First-principles data

Calculations on Sc3Hf9AsTe23 (P31m) with DFT-r2SCAN yield a total magnetic moment per atom of 0.00 μ_B/atom.
Calculations on La4Ni13 (R-3m) with DFT-r2SCAN yield a compression modulus of 101 GPa.
With band alignment in G0W0 (on r2SCAN's bands), we obtain for monoclinic Al₇N₈Sc(001) (Cm) (remark: from the mean of two faces 1.8 eV apart; about 0.4 eV more on a face of like energy) an E_vac − E_VBM (G0W0, lowest-energy surface) of 6.82 eV and an EA (G0W0) of 0.84 eV.
Calculations on Sc2Si2O7 (P43212) with DFT-r2SCAN yield a total magnetic moment per atom of 0.00 μ_B/atom.
With DFT-r2SCAN, we obtain for tetragonal N₂ScZr (P4/mmm) a theoretical density of 5.83 g/cm^3, a formation energy ΔEcp relative to the most competing phases of -7 meV per atom, a cohesion energy of 6.93 eV per atom and a N(EF) of 0.21 per eV per atom.
Calculations on rhombohedral IrRu₃Si₄ (R3) with DFT-r2SCAN yield a theoretical density of 9.58 g/cm^3, a formation energy ΔEcp relative to the most competing phases of 51 meV per atom, a cohesion energy of 6.21 eV per atom and a N(EF) of 0.44 per eV per atom.
Calculations on orthorhombic uranium boron carbide (P2₁2₁2₁) with DFT-r2SCAN yield a theoretical density of 11.28 g/cm^3, a formation energy ΔEcp relative to the most competing phases of 192 meV per atom, a cohesion energy of 6.75 eV per atom and a N(EF) of 0.50 per eV per atom.
Calculations on rhombohedral BiS₆Sc₂Y (R3) with DFT-r2SCAN yield a V/N of 23.5 Å^3/atom.
Calculations on rhombohedral Al₃B₄O₁₂Tl (R32) with r2SCAN+rVV10 yield a m*_DOS,e of 0.53 m_0, a DOS effective mass md* for holes of 24.19 m_0, an effective electron mass mn* in the direction of lowest mass of 0.51 m_0, a largest principal value of the conduction-band effective mass tensor of 0.63 m_0, an energy of the lowest opposite-spin conduction state above the conduction band minimum of 0.00 eV and a minimum VB1–VB2 splitting over states near the VBM of 0.15 eV.
Calculations on Co7Zn2 (C2/m) with DFT-r2SCAN yield a total magnetic moment per atom of 1.37 μ_B/atom.
With DFT-HSE06, we obtain for hexagonal AlAs₂Ga (P6₃mc) a calculated minimum direct band gap of 1.61 eV, a theoretical density of 4.46 g/cm^3 and a formation energy ΔEcp relative to the most competing phases of 7 meV per atom.
Calculations on rhombohedral SbScSe₃ (R3m) with DFT-HSE06 yield a calculated minimum direct band gap of 1.24 eV.
With DFT-r2SCAN, we obtain for tetragonal Al₂N₄SiZn (I4̄2m) a formation energy from the elements of -1.29 eV per atom.
Calculations on the (001) surface of MoGeSi (P4/nmm) with RPBE (remark: on (001), next to Ge) yield a RPBE energy barrier for dissociative chemisorption of H₂(g) of 0.91 eV, an ETS for H₂ dissociation in RPBE of 0.91 eV and a final-state energy EFS for H₂ dissociation (adjacent fragments, RPBE) of 0.11 eV.
Calculations on trigonal B₃₇N₃₅ (P3m1) with DFT-r2SCAN yield a total magnetic moment per atom of 0.00 μ_B/atom.
Calculations on triclinic Ga₁₄O₃₃Sr₁₂ (P1) with DFT-HSE06 yield a formation energy from the elements of -2.41 eV per atom.
Calculations on triclinic Ca₃CuNi₄O₁₅Sr₃ (P1) with DFT-HSE06 yield a calculated E_gap of 2.04 eV.
Calculations on rhombohedral Cd₂₈Li₃Se₃₂V (R3) with r2SCAN+rVV10 yield a V/N of 27.8 Å^3/atom.
Calculations on ScTi2GeN2 (P63/mmc) with DFT-r2SCAN yield a total magnetic moment per atom of 0.00 μ_B/atom.
Calculations on orthorhombic CoSiW (Pnma) with DFT-r2SCAN yield a G of 134 GPa and an elastic modulus of 346 GPa.
Calculations on Y(AsF6)(BF4)2 (P21/m) with DFT-r2SCAN yield a formation energy from the elements of -3.11 eV per atom.
Calculations on trigonal AuC₃₂Cl₆SSc₈Zr₂₈(0001) (P3m1) (slab: large) with RPBE yield a hydrogen adsorption energy calculated with the RPBE functional of -0.32 eV.
With DFT-r2SCAN, we obtain for an isolated Ge impurity in tetragonal SiW (P4/nmm) a ΔH_sol(Ge on Si site) of 0.35 eV, a solution energy of Ge on the Si site at saturation of 0.35 eV and a change in supercell volume on replacing one silicon atom with germanium of 2.3 Å^3.
Calculations on Mn2Ga2Se5 (P-3m1) with DFT-HSE06 yield a calculated minimum direct band gap of 1.01 eV.
With DFT-r2SCAN, we obtain for cubic Cu₃Mg₂Si (P4₁32) a total magnetic moment per atom of 0.00 μ_B/atom.
With DFT-r2SCAN, we obtain for a Hᵢ center in rhombohedral C₁₃Nb₁₂W (R3̄) an E_bind (single H interstitial) of -1.67 eV, a volume change on inserting one H atom of 4.3 Å^3 and a H-induced change in net cell magnetic moment (one atom added) of 0.00 Bohr magnetons.
Calculations on monoclinic AgAu₅In₂Pd₁₀Ti₂ (C2/m) with DFT-r2SCAN yield a theoretical density of 12.84 g/cm^3, a formation energy ΔEcp relative to the most competing phases of 27 meV per atom, a cohesion energy of 4.20 eV per atom and a N(EF) of 0.23 per eV per atom.
With DFT-r2SCAN, we obtain for rhombohedral CsMgO₄SnTl (R3) a total magnetic moment per atom of 0.00 μ_B/atom.
Calculations on orthorhombic O₄Sc₂Y (Pnma) with DFT-r2SCAN yield a theoretical density of 4.98 g/cm^3 and a formation energy ΔEcp relative to the most competing phases of 66 meV per atom.
As measured, ReSi2 (I4/mmm) has a volume of 12.58 Å³/atom (diffraction). Calculations on MoSi2-type rhenium disilicide (no spin) with DFT-r2SCAN yield a V/N of 13.1 Å^3/atom.
Calculations on orthorhombic BiLiO₆SZn (Pnma) with DFT-PBEsol yield a V/N of 12.4 Å^3/atom.
With DFT-r2SCAN, we obtain for tetragonal Cu₃Ga (I4/mmm) a theoretical density of 8.92 g/cm^3, a formation energy ΔEcp relative to the most competing phases of 7 meV per atom, a cohesion energy of 3.73 eV per atom and a N(EF) of 0.28 per eV per atom.